Calculated properties

Compound & Symmetry & Case & Theory & Remark & Result & measured \\
\hline
C$_{20}$H$_{14}$N$_{2}$O$_{8}$ & P-1, no. 2 & - & r²SCAN+D3(BJ) & doubtful: two programs disagree under rVV10 & a-axis lattice constant 3.682 Å; min. O–1NN distance 1.029 Å & a = 10.261, b = 12.294, c = 3.775 Å (single crystal, 296 K, single-crystal diffraction, on the paper's own axes) \\
NiLuLiSi & F-43m, no. 216 & - & SCAN & - & CBM effective mass 0.63 m_0 & - \\
GaAlK$_{2}$Se$_{4}$ & C2, no. 5 & C2 configuration, 33% heteroatomic pairs & HSE06 & - & volume 31 Å³ per atom & - \\
Na3PTe4 & Pmn21 & - & r2SCAN & - & directional harmonic mean hole mass ⟨1/m$_{h}$*⟩⁻¹ 0.697 m_0 & - \\